{"compound": "Cu2ZnSnS3Se", "space_group": "No. 1", "system": "P1-type order, 42% pairs of dissimilar atoms", "method": "SevenNet-l3i5+D3(BJ) (machine-learned potential)", "atomic volume [A^3/atom]": 20.3}
{"compound": "tellurium (Te)", "space_group": "No. 221", "method": "DFT-r2SCAN", "density of states within about 0.2 eV of the Fermi energy [states/eV per atom]": 0.562}
{"compound": "Mg5HgSTe5", "space_group": "No. 8", "method": "DFT-PBEsol", "average of the 4 shortest interatomic distances from the Mg site [Å]": 2.730}
{"compound": "RbBF4", "space_group": "Cmcm", "method": "SevenNet-0+D3(BJ) (machine-learned potential)", "lowest zone-center optical phonon frequency (negative if imaginary) [1/cm]": 15.48}
{"compound": "defect chalcopyrite zinc selenogallate", "system": "biaxial ε_∥ = +1%, (001) plane", "measured": "unstrained ZnGa2Se4 (defect chalcopyrite, I-4): band gap = 2.2 eV (298 K, approximate)", "method": "HSE06@PBE", "calculated E_gap [eV]": 2.18}
{"compound": "Ba4Bi3", "space_group": "No. 220", "measured": "a = 10.55 Å (single crystal, single-crystal X-ray diffraction)", "method": "DFT-PBEsol", "cell parameter a [Å]": 10.53, "mass density [g/cm^3]": 6.694, "mean nearest-neighbor separation [Å]": 3.531}
{"compound": "BAlAsSb", "space_group": "No. 160", "method": "PET-OMAD-S (machine-learned potential)", "heat of formation [eV/atom]": 0.33}
{"compound": "NbMoO5", "space_group": "No. 38", "system": "biaxial ε_∥ = -0.75%, (001) plane", "method": "DFT-PBE", "remark": "doubtful", "net spin moment [Bohr magnetons per atom]": 0.05}
{"compound": "CuIn2PS2", "space_group": "No. 119", "method": "DFT-PBEsol", "remark": "doubtful: differences from other cells or methods may come from unequal k-meshes, smearings or other settings; without LO-TO splitting", "maximum zone-center phonon frequency (no LO-TO splitting) [1/cm]": 329}
{"compound": "InAl3O6", "space_group": "No. 8", "method": "DFT-PBE", "calculated minimum direct energy gap [eV]": 3.318}
{"compound": "Zr2Nb3CN4", "space_group": "No. 71", "system": "biaxial ε_∥ = -1%, (001) plane", "method": "MACE-MPA-0 (machine-learned potential)", "strain energy per atom [meV per atom]": 3.079, "mean in-plane normal stress in the tension-positive convention [GPa]": -4.263}
{"compound": "fluorite-type strontium dichloride", "measured": "band gap = 7.5 eV (Cl K and L2)", "method": "HSE06@PBE", "calculated E_gap [eV]": 6.46}
{"compound": "Mn6FeNi7", "space_group": "P4/mmm", "method": "SevenNet-0 (machine-learned potential)", "remark": "doubtful: it relaxed to a cell whose proportions differ from the given one's by over 8%", "bulk modulus B_0 [GPa]": 137}
{"compound": "Al4SbPAs2", "space_group": "Pm", "method": "DFT-PBE", "atomic volume [A^3/atom]": 24.4}
{"compound": "W4Mo3", "space_group": "No. 107", "method": "vdW-DF-cx", "remark": "doubtful: it includes the strain energy of another functional's geometry", "heat of formation [eV/atom]": 0.37}
{"compound": "GaScAl2O6", "space_group": "No. 146", "method": "DFT-PBE", "calculated minimum direct energy gap [eV]": 4.507}
{"compound": "HgZn3S4", "space_group": "No. 6", "system": "P = 1.5 GPa", "method": "DFT-r2SCAN", "calculated E_gap [eV]": 1.69}
{"compound": "Au3Cu3Sn2", "space_group": "No. 38", "method": "PET-OMAD-S (machine-learned potential)", "atomic volume [A^3/atom]": 16.6}
{"compound": "W4S3Se5", "space_group": "No. 156", "system": "biaxial ε_∥ = -2%, (0001) plane", "method": "PBE+D3(BJ)", "strain energy per atom [meV per atom]": 13.18, "mean in-plane normal stress in the tension-positive convention [GPa]": -5.626}
{"compound": "cubic spinel cadmium indium oxide", "method": "DFT-PBEsol", "conduction-band effective mass [m_e]": 0.14}
{"compound": "BaCd2PAs", "space_group": "P4mm", "system": "on the lattice of BaCa2PAs", "method": "DFT-PBE", "bulk modulus B_0 [GPa]": 12}
{"compound": "SrPbSn2O6", "space_group": "No. 25", "method": "MACE-MPA-0 (machine-learned potential)", "bulk modulus B_0 [GPa]": 119}
{"compound": "YScIn2N4", "space_group": "No. 2", "method": "DFT-PBE", "conduction-band effective mass [m_e]": 0.13}
{"compound": "CdZn2S3", "space_group": "No. 44", "system": "biaxial ε_∥ = +1%, (100) plane", "method": "DFT-PBE", "static dielectric constant": 10.0}